First-principles data

Calculations on Al(SO4)F (space group Pna21) with HSE06 yield a static dielectric constant κ of 5.6. With r2SCAN, we obtain for AgCoF5 (space group C2/c) a formation energy from the elements of -1.80 eV per atom. Calculations on Bi3ThO4F5 (space group P21/m) with r2SCAN yield a volume per atom of 15.7 Å^3/atom. With r2SCAN, we obtain for Ca3P2 (space group I-42d) (no spin) a formation energy from the elements of -0.99 eV per atom. When Ca3P2 (phase not stated) is measured, the formation enthalpy is -506 kJ/mol, or -1.05 eV/atom (single crystal, 298 K). Calculations on MnP-type PdSi (space group Pnma) with PBE yield a magnetization M of 0.00 μ_B/atom. With PBEsol, we obtain for Ag3Co(CN)6 (space group C2/m) a volume per atom of 16.3 Å^3/atom. Calculations on CaWMoO7 (space group P1) with r2SCAN yield a volume per atom of 16.1 Å^3/atom. Calculations on CsCoO2 (space group I4122) with r2SCAN+U fit to orders, Monte Carlo yield a Néel point from a spin-model fit to magnetic orders of 772 K. Experiment gives CsCoO2 (Cmce) a Néel temperature of 423.7 K (by muon-spin relaxation). With PBE, we obtain for NdRu2Ga2B (space group P4/mmm) (remark: 4f moments left out) a magnetization M of 0.00 μ_B/atom. With r2SCAN+rVV10, we obtain for Ba5In4Te4S7 (space group Imm2) a crystallographic density D_x of 4.94 g cm⁻³, an E_compound − E_competing phases of 0 meV per atom and an atomization energy per atom of 4.23 eV per atom. With r2SCAN+rVV10, we obtain for TmAgTe2 (space group P2/m) a volume per atom of 30.4 Å^3/atom. With r2SCAN+rVV10, we obtain for K2CrF6 (space group P-3m1) a volume per atom of 13.6 Å^3/atom. Calculations on Bi2C40(CO3)3 (space group P321) with r2SCAN+rVV10 yield a formation energy from the elements of -0.36 eV per atom. Calculations on InVF3 (space group Pm-3m) (start: HSE06) with spin-polarised G0W0 from HSE06 (with PBE+U's spin-orbit coupling added) yield a HSE06+G0W0 band gap with spin-orbit coupling of 3.41 eV and a conduction band edge spin splitting (HSE06+G0W0 with SOC) of 0.00 eV. Calculations on Cs3Au3Bi2 (space group R-3m) with PBE yield a magnetization M of 0.00 μ_B/atom. Calculations on Y3ScO6 (space group R-3) with diffusion Monte Carlo on cohesion (with LDA's fixed nodes, against r2SCAN) yield a ΔE_coh (DMC − DFT) of -0.04 eV per atom. With HSE06, we obtain for La2CuFeO6 (space group R-3) a formation energy from the elements of -2.38 eV per atom. Calculations on Ti3CrFe4 (space group Im-3m) with PBEsol yield a volume per atom of 12.0 Å^3/atom. With r2SCAN+U, we obtain for majindeite (Mg2Mo3O8) a computed direct band gap of 2.50 eV. Calculations on CrSnO(BO3) (space group Pnma) with r2SCAN yield a volume per atom of 12.0 Å^3/atom. With r2SCAN+U, we obtain for Na2Mn(CO3)2 (space group R-3m) a volume per atom of 11.2 Å^3/atom. Calculations on NaSrP (space group P-62m) with HSE06 yield a computed direct band gap of 2.01 eV. With r2SCAN+rVV10, we obtain for TlPF6 (space group R-3m) a magnetization M of 0.00 μ_B/atom. Calculations on K3LuBr6 (space group R3) with r2SCAN+rVV10 yield a volume per atom of 36.1 Å^3/atom.